First-principles data

compound	space group	theory	remark	result	lab value
WGeSi	I4mm	SevenNet-l3i5 (machine-learned potential)	-	elastic constant C44 108.8 GPa	-
Li2ZnSi3	P3m1	MACE-MPA-0 (machine-learned potential)	-	elastic constant C44 34.93 GPa	-
Co2Cu intermetallic	P-3m1, No. 164	MEAM (force field)	-	elastic constant C44 58.87 GPa; Poisson's ratio (Hill average) 0.338; longitudinal speed of sound in a polycrystal 5.705 km/s; transverse speed of sound in a polycrystal 2.823 km/s; elastic Debye temperature 419.3 K	-
Ag2Cu2Al intermetallic	I4mm, No. 107	PET-OMAD-S (machine-learned potential)	-	elastic constant C44 69.81 GPa; Poisson's ratio (Hill average) 0.386; longitudinal speed of sound in a polycrystal 4.301 km/s; transverse speed of sound in a polycrystal 1.855 km/s; elastic Debye temperature 258.3 K	-
Cd2AsCl	R3m, No. 160	PET-OMat-S (machine-learned potential)	-	elastic constant C44 4.71 GPa; Poisson's ratio (Hill average) 0.353; longitudinal speed of sound in a polycrystal 2.790 km/s; transverse speed of sound in a polycrystal 1.331 km/s; elastic Debye temperature 141.5 K	-
thorium gallium silicide ThGaSi	I-4m2, No. 119	MACE-MPA-0 (machine-learned potential)	-	elastic constant C44 66.88 GPa; Poisson's ratio (Hill average) 0.267; longitudinal speed of sound in a polycrystal 4.665 km/s; transverse speed of sound in a polycrystal 2.630 km/s; elastic Debye temperature 314.1 K	-
KNaGa3 intermetallic	I4/mmm, No. 139	PET-MAD-S 1.6 (machine-learned potential)	-	elastic constant C44 13.91 GPa; highest zone-centre vibration of the computed cell 301.0 cm⁻¹; Poisson's ratio (Hill average) 0.240	-
lithium copper chloride LiCuCl2	P3m1, No. 156	PET-OMat-S+D3(BJ) (machine-learned potential)	-	elastic constant C44 5.91 GPa	-
Sc2InGaO6	P-3m1	MACE-MPA-0 (machine-learned potential)	-	elastic constant C44 64.26 GPa; Poisson's ratio (Hill average) 0.370; longitudinal speed of sound in a polycrystal 6.457 km/s; transverse speed of sound in a polycrystal 2.929 km/s; elastic Debye temperature 422.5 K	-
HfWCN	P3m1	SevenNet-0 (machine-learned potential)	-	elastic constant C44 68.61 GPa	-
FePtNi intermetallic	P3m1, No. 156	EAM (force field)	-	elastic constant C44 44.58 GPa; Poisson's ratio (Hill average) 0.372; longitudinal speed of sound in a polycrystal 4.068 km/s; transverse speed of sound in a polycrystal 1.836 km/s; elastic Debye temperature 268.2 K	-
chalcopyrite-type zinc germanium phosphide	-	MACE-MPA-0 (machine-learned potential)	-	elastic constant C44 43.93 GPa	-
YbTlSSe	R3m, No. 160	PET-OMat-S (machine-learned potential)	doubtful: it relaxed to a cell whose proportions differ from the given one's by over 8%	elastic constant C44 22.95 GPa; Poisson's ratio (Hill average) 0.250; longitudinal speed of sound in a polycrystal 3.157 km/s; transverse speed of sound in a polycrystal 1.822 km/s; elastic Debye temperature 200.2 K	-
tungsten molybdenum carbide WMoC	P3m1, No. 156	PET-MAD-S 1.6 (machine-learned potential)	-	elastic constant C44 113.0 GPa; Poisson's ratio (Hill average) 0.311; longitudinal speed of sound in a polycrystal 5.932 km/s; transverse speed of sound in a polycrystal 3.106 km/s; elastic Debye temperature 446.0 K	-
beta-tin nitride	-	PET-OMat-S (machine-learned potential)	-	elastic constant C44 20.59 GPa; Poisson's ratio (Hill average) 0.375; Vickers hardness (empirical estimate) 4.511 GPa; longitudinal speed of sound in a polycrystal 5.118 km/s; transverse speed of sound in a polycrystal 2.288 km/s; elastic Debye temperature 298.1 K	Sn3N4 (Fd-3m): Vickers hardness = 11 GPa (load 1 N)
ordered In0.5Al0.5Sb	I-42d, No. 122	PET-OMAD-S (machine-learned potential)	-	elastic constant C44 30.88 GPa; Poisson's ratio (Hill average) 0.286; Vickers hardness (empirical estimate) 3.531 GPa; longitudinal speed of sound in a polycrystal 3.928 km/s; transverse speed of sound in a polycrystal 2.151 km/s; elastic Debye temperature 225.7 K	-
ordered InTe0.5Se0.5	P6_3mc, No. 186	LDA	-	elastic constant C44 7.76 GPa; Poisson's ratio (Hill average) 0.286	-
hafnium oxide Hf6O	P-31c, No. 163	SevenNet-0 (machine-learned potential)	-	elastic constant C44 24.90 GPa; Poisson's ratio (Hill average) 0.390	-
Mg4AsCl5	P-62m	r2SCAN	-	elastic constant C44 15.27 GPa; Poisson's ratio (Hill average) 0.361	-
MoGeSi	I4mm, No. 107	PET-OMat-S (machine-learned potential)	-	elastic constant C44 146.4 GPa; Poisson's ratio (Hill average) 0.183; longitudinal speed of sound in a polycrystal 6.930 km/s; transverse speed of sound in a polycrystal 4.315 km/s; elastic Debye temperature 581.3 K	-
Si3Ge2Sn	P3m1, No. 156	SevenNet-l3i5 (machine-learned potential)	-	elastic constant C44 30.82 GPa; Poisson's ratio (Hill average) 0.288; Vickers hardness (empirical estimate) 4.973 GPa; longitudinal speed of sound in a polycrystal 5.213 km/s; transverse speed of sound in a polycrystal 2.846 km/s; elastic Debye temperature 329.0 K	-
scandium indium oxide ScInO3	R3c, No. 161	SevenNet-l3i5+D3(BJ) (machine-learned potential)	-	elastic constant C44 68.82 GPa; Poisson's ratio (Hill average) 0.326; longitudinal speed of sound in a polycrystal 6.753 km/s; transverse speed of sound in a polycrystal 3.432 km/s; elastic Debye temperature 495.2 K	-
ordered Ga0.2Al0.8P0.4Sb0.6	R3m, No. 160	SevenNet-l3i5 (machine-learned potential)	-	elastic constant C44 22.70 GPa; Poisson's ratio (Hill average) 0.302; Vickers hardness (empirical estimate) 3.801 GPa; longitudinal speed of sound in a polycrystal 4.782 km/s; transverse speed of sound in a polycrystal 2.548 km/s; elastic Debye temperature 286.4 K	-
ordered Sc0.5In0.5N	I4_1/amd, No. 141	PET-MAD-S 1.6 (machine-learned potential)	-	elastic constant C44 143.2 GPa	-
Ti2SnN3Br	P4/mmm	PET-OMat-S (machine-learned potential)	-	elastic constant C44 42.05 GPa	-
alpha-copper indium diselenide	-	PET-OMAD-S (machine-learned potential)	-	elastic constant C44 29.91 GPa; Poisson's ratio (Hill average) 0.350; longitudinal speed of sound in a polycrystal 3.871 km/s; transverse speed of sound in a polycrystal 1.857 km/s; elastic Debye temperature 215.3 K	Poisson's ratio = 0.35 (polycrystal, 295 K, from pulse-echo speeds of sound), longitudinal speed of sound = 4.143 km/s (polycrystal, 295 K, ultrasonic pulse-echo), transverse speed of sound = 2.1 km/s (diamond-like, literature experiment), Debye temperature = 222 K (chalcopyrite, calorimetric, 0 K value, low-temperature specific heat)
ordered RbO3I0.5Br0.5	R3m, No. 160	SevenNet-l3i5 (machine-learned potential)	-	elastic constant C44 8.99 GPa; highest zone-centre vibration of the computed cell 761.3 cm⁻¹; energy of mixing from RbO3Br and RbO3I in the R3m structure 7.509 meV/atom; Poisson's ratio (Hill average) 0.269; longitudinal speed of sound in a polycrystal 2.752 km/s; transverse speed of sound in a polycrystal 1.546 km/s	-
scandium gallium oxide ScGaO3	R32, No. 155	r2SCAN	-	elastic constant C44 83.26 GPa; highest zone-centre vibration of the computed cell 664.5 cm⁻¹; Poisson's ratio (Hill average) 0.311; longitudinal speed of sound in a polycrystal 8.061 km/s; transverse speed of sound in a polycrystal 4.218 km/s; elastic Debye temperature 638.1 K	-
indium gallium oxide InGaO3	R32, No. 155	PBE	-	elastic constant C44 59.96 GPa; Poisson's ratio (Hill average) 0.324; longitudinal speed of sound in a polycrystal 6.287 km/s; transverse speed of sound in a polycrystal 3.212 km/s; elastic Debye temperature 473.2 K	-
InAlBAs3	P3m1, No. 156	MACE-MPA-0 (machine-learned potential)	-	elastic constant C44 22.41 GPa	-
NbNiAl2 intermetallic	I-4m2, No. 119	MACE-MPA-0 (machine-learned potential)	-	elastic constant C44 48.21 GPa; Poisson's ratio (Hill average) 0.391	-
Al3PAsSb	P3m1, No. 156	MACE-MPA-0 (machine-learned potential)	-	elastic constant C44 28.65 GPa; Poisson's ratio (Hill average) 0.310; Vickers hardness (empirical estimate) 4.746 GPa	-